Computed values

AgAl2S3I [Cm, monoclinic] was studied in r2SCAN, where its E_form equals -1.00 eV/atom. K2Li2SnTe4 [Fmm2, orthorhombic] (+1.2% equibiaxial strain in (001)) was studied in PBEsol, where its mean atomic volume equals 31.3 Å³ per atom. Within HSE06, Ta5Ru [Cmmm, orthorhombic] is found to have a mean atomic volume of 17.1 Å³ per atom. Within PET-OMat-S+D3(BJ) (machine-learned potential), Ti2Ge5C7 [R3m, rhombohedral] is found to have a wavenumber of the lowest-lying optical phonon at the Brillouin zone centre (negative if imaginary) of 53.47 cm⁻¹. Within PET-OMAD-S (machine-learned potential), V2TiSiC4 [P3m1, trigonal] (using the Ta2TiSiC4 cell parameters) is found to have a wavenumber of the lowest-lying optical phonon at the Brillouin zone centre (negative if imaginary) of 111.5 cm⁻¹. Within PBEsol+DMFT, Ni2STe [P-4m2, tetragonal] (using the Cu2STe cell parameters) is found to have a largest paramagnetic-state d-shell local moment at long times of 0.226 μB, a largest instantaneous d-shell magnetic moment of 1.081 μB and a QP mass enhancement of 1.615. Within HSE06, ZrHf2Ru [P4mm, tetragonal] is found to have a C13 of 86.43 GPa, a C33 of 192.6 GPa, a C44 of 73.86 GPa, an isotropic Poisson ratio (VRH) of 0.271, a polycrystalline longitudinal sound velocity of 4.482 km/s and a transverse acoustic velocity vT in polycrystalline form of 2.514 km/s. Within r2SCAN, AgP2 [P21/c] (-1% biaxial strain in the (100) plane) is found to have a mean atomic volume of 18.7 Å³ per atom. In experiments on unstrained AgP2 (P21/c), the volume is 18.76 Å³/atom (diffraction). LuCuO2 [R-3m, rhombohedral] (-1% equibiaxial strain in (10-10)) was studied in MS0, where its calculated smallest valence-to-conduction band gap at the same k-point equals 2.808 eV. AlBiO3 [C2/m, monoclinic] (+2% equibiaxial strain in (001)) was studied in MS1, where its mean atomic volume equals 12.6 Å³ per atom. Ti3GeN4O2 [P1, triclinic] was studied in r2SCAN, where its average distance from Ti to its 4 nearest neighbors equals 1.886 Å. Within PBEsol, SrCaAu2 [Fm-3m] is found to have an electronic density of states near the Fermi level (within about 0.2 eV) of 0.669 states/eV per atom, a mean Fermi velocity ⟨vF⟩ of 6.610 10⁵ m/s, a modulus of rigidity (Hill average) of 19.55 GPa, a modulus of elasticity (Hill average) of 51.96 GPa, a C11 of 75.51 GPa and a C12 of 38.22 GPa.